{"compound": "OsTeSe", "space_group": "Pmn21", "method": "PBEsol", "calculated smallest direct gap [eV]": 0.889}
{"compound": "CuSrH3", "space_group": "Cmc2_1", "system": "pressure: 2.5 GPa", "method": "r2SCAN", "calculated smallest direct gap [eV]": 1.449}
{"compound": "CuAu-ordered AlGaN2", "space_group": "P-4m2", "method": "TASK", "calculated smallest direct gap [eV]": 4.119}
{"compound": "AlGa2N3", "space_group": "I-4m2", "system": "pressure: 5 GPa", "method": "TASK", "calculated smallest direct gap [eV]": 3.776, "measured": "AlGa2N3 (alloy, P63mc): band gap = 4.09 eV (film, photoluminescence peak)"}
{"compound": "SrBaTe2", "space_group": "P4/mmm", "system": "-1% uniaxial deformation along [001]", "method": "WC", "calculated smallest direct gap [eV]": 1.833}
{"compound": "BiTaNa2O6", "space_group": "R3", "system": "(10-10) in-plane biaxial strain of -0.8%", "method": "HSE06", "calculated smallest direct gap [eV]": 3.111}
{"compound": "Ba2MgF6", "space_group": "I4/mmm", "system": "+1.5% biaxial strain in the (001) plane", "method": "B1WC", "calculated smallest direct gap [eV]": 8.657}
{"compound": "Pb3SeTe2", "space_group": "Immm", "system": "(001) in-plane biaxial strain of -1%", "method": "HSE06", "calculated smallest direct gap [eV]": 0.881, "energy relative to the unstrained cell [meV/atom]": 1.841, "mean in-plane stress, positive in tension [GPa]": -0.912}
{"compound": "chalcopyrite ZnGeAs2", "space_group": "I-42d", "system": "(110) biaxial strain, ε∥ = +3.6%, ε⊥ = 0", "method": "GW (G₀W₀@HSE06)", "calculated smallest direct gap [eV]": 0.711, "measured": "unstrained ZnGeAs2 (I-42d): band gap = 1.15 eV"}
{"compound": "NiAs-type BaO", "method": "LDA", "calculated smallest direct gap [eV]": 2.379, "measured": "BaO (NaCl type, Fm-3m): smallest direct gap = 3.98 eV (single crystal, 2 K, direct gap at X point)"}
{"compound": "AlB3N4", "space_group": "P-43m", "system": "-1% uniaxial deformation along [110]", "method": "r2SCAN", "calculated smallest direct gap [eV]": 4.059}
{"compound": "SnYRbBr6", "space_group": "P312", "system": "cell parameters taken from RbScSnBr6", "method": "vdW-DF2", "calculated smallest direct gap [eV]": 3.542}